Simulation summary

| Compound | Symmetry | System | experiment | Functional | Remark | Result |
|---|---|---|---|---|---|---|
| MgZn4SSe4 | R3m | +1.5% biaxial strain in the (10-10) plane | - | vdW-DF2 | - | theoretical lowest direct band-gap energy E$_{dir}$ 1.125 eV |
| RuIn3 | P42/mnm | - | - | DFT-HSE06 | - | theoretical lowest direct band-gap energy E$_{dir}$ 1.124 eV |
| CsKMg$_2$BiSb | Aem2, #39 | - | - | evGW0@PBEsol | - | theoretical lowest direct band-gap energy E$_{dir}$ 1.082 eV |
| In2SnF4 | I4/mmm | on the lattice of In2PbF4 | - | GW (G0W0 from PBEsol) | - | theoretical lowest direct band-gap energy E$_{dir}$ 3.278 eV; median photon energy hν for optical transitions 5.234 eV |
| Cu$_2$CdSiS$_2$Se$_2$ | C2, #5 | [100]–[010] shear strain: +2.25% | - | PBE0 | - | theoretical lowest direct band-gap energy E$_{dir}$ 2.551 eV |
| lakargiite (calcium zirconium oxide) | - | external pressure of 4 GPa | - | evGW0@r2SCAN | - | theoretical lowest direct band-gap energy E$_{dir}$ 6.140 eV |
| C$_{18}$H$_4$Cl$_4$N$_4$S$_4$ | P-1, #2 | - | - | HSE06+D3 | - | theoretical lowest direct band-gap energy E$_{dir}$ 2.132 eV |
| KTlCdSiS$_4$ | I222, #23 | - | - | TPSSh | - | theoretical lowest direct band-gap energy E$_{dir}$ 3.636 eV |
| Cu2HgSiS4 | I-42m | at 6 GPa | - | r2SCANh | - | theoretical lowest direct band-gap energy E$_{dir}$ 1.634 eV |
| ordered RbPt$_2$Se$_{0.5}$S$_{2.5}$ | Cm, #8 | - | - | evGW0@r2SCAN | - | theoretical lowest direct band-gap energy E$_{dir}$ 2.290 eV |
| Al2TeSe | P63mc | - | - | evGW0@r2SCAN | - | theoretical lowest direct band-gap energy E$_{dir}$ 2.816 eV |
| Zn$_5$OTe$_4$ | I-4, #82 | - | - | GW (G0W0 from r2SCAN) | - | theoretical lowest direct band-gap energy E$_{dir}$ 1.625 eV; median photon energy hν for optical transitions 5.303 eV |
| Li2HfF6 | P-31m | at 6 GPa | - | GW (G0W0 from HSE06) | - | theoretical lowest direct band-gap energy E$_{dir}$ 12.89 eV |
| Ga$_2$TeSe$_4$ | I4/m, #87 | uniaxial strain ε = +1% along [001] | - | SCAN+rVV10 | - | theoretical lowest direct band-gap energy E$_{dir}$ 1.999 eV |
| mercury(II) chloride | Pnma, #62 | - | band gap 4.4 eV | evGW0@r2SCAN | - | theoretical lowest direct band-gap energy E$_{dir}$ 5.782 eV |
| C$_{10}$H$_4$I$_2$N$_4$S$_4$ | P2$_1$/c, #14 | - | - | TM | - | theoretical lowest direct band-gap energy E$_{dir}$ 1.066 eV |
| MgPbMo$_2$O$_8$ | I-4, #82 | - | - | DFT (LDA) | - | theoretical lowest direct band-gap energy E$_{dir}$ 2.755 eV |
| C$_9$H$_9$NO$_2$ | P-1, #2 | (001)-plane biaxial strain: +2.4% | - | BEEF-vdW | - | theoretical lowest direct band-gap energy E$_{dir}$ 2.928 eV |
| ordered Hg$_{0.75}$Cd$_{0.25}$Se$_{0.5}$Te$_{0.5}$ | R3m, #160 | - | - | SCAN0 | - | theoretical lowest direct band-gap energy E$_{dir}$ 0.496 eV |
| stannous oxide | Cmce, #64 | external pressure of 2 GPa | SnO (P4/nmm) at ambient pressure: smallest direct gap 2.5 eV | rev-vdW-DF2 | - | theoretical lowest direct band-gap energy E$_{dir}$ 1.516 eV |
| K$_2$InScI$_6$ | R3, #146 | - | - | DFT-PBEsol | - | theoretical lowest direct band-gap energy E$_{dir}$ 1.760 eV |
| FeSeO | P21/c | +2.4% biaxial strain in the (100) plane, other dimensions held | - | DFT-HSE06 | doubtful: the k-points may have missed a band edge, or a crossing of bands | theoretical lowest direct band-gap energy E$_{dir}$ 3.078 eV |
| C4H12F4O2S2Sn2 | P-1 | - | - | DD-r2SCANH | - | theoretical lowest direct band-gap energy E$_{dir}$ 7.380 eV |
| CH3N3O2Se | P-1 | on the lattice of CH3N3O2S | - | rVV10 | - | theoretical lowest direct band-gap energy E$_{dir}$ 3.059 eV |
| BaCdAsF | P4/nmm, #129 | uniaxial strain ε = -1.5% along [001] | - | DFT-HSE06 | - | theoretical lowest direct band-gap energy E$_{dir}$ 1.614 eV; hole effective mass (harmonic mean over directions) 0.414 m0 |
| SeOH$_2$ | Pca2$_1$, #29 | external pressure of 4.5 GPa | - | HSE06+D3 | - | theoretical lowest direct band-gap energy E$_{dir}$ 3.135 eV |
| C6H16O14 | P-1 | - | - | HSE06+D3 | - | theoretical lowest direct band-gap energy E$_{dir}$ 7.151 eV |
| YbNbO4 | I41/amd | - | YbNbO4 (C2/c): optical gap 4.9 eV (from a fit with excitons, not a Tauc plot, at room temperature, by diffuse reflectance, on a powder) | DFT-HSE06 | 4f levels left out | theoretical lowest direct band-gap energy E$_{dir}$ 5.730 eV; Hill shear modulus 34.57 GPa; Hill Young's modulus E$_H$ 96.17 GPa; elastic tensor component C$_{11}$ 253.5 GPa; elastic tensor component C$_{12}$ 87.76 GPa; elastic tensor component C$_{13}$ 91.35 GPa |
| MgSnSi$_2$O$_7$ | C2, #5 | - | - | DFT-HSE06 | - | theoretical lowest direct band-gap energy E$_{dir}$ 5.506 eV; median photon energy hν for optical transitions 13.67 eV |
| Li3SbO4 | C2/m | - | - | GW (G0W0 from r2SCAN) | - | theoretical lowest direct band-gap energy E$_{dir}$ 5.194 eV |
| Ba$_2$CdS$_3$ | Pnma, #62 | - | - | vdW-DF2 | - | theoretical lowest direct band-gap energy E$_{dir}$ 2.040 eV |
| MgGa$_2$SnN$_4$ | Pmm2, #25 | - | - | DFT-HSE06 | - | theoretical lowest direct band-gap energy E$_{dir}$ 1.758 eV |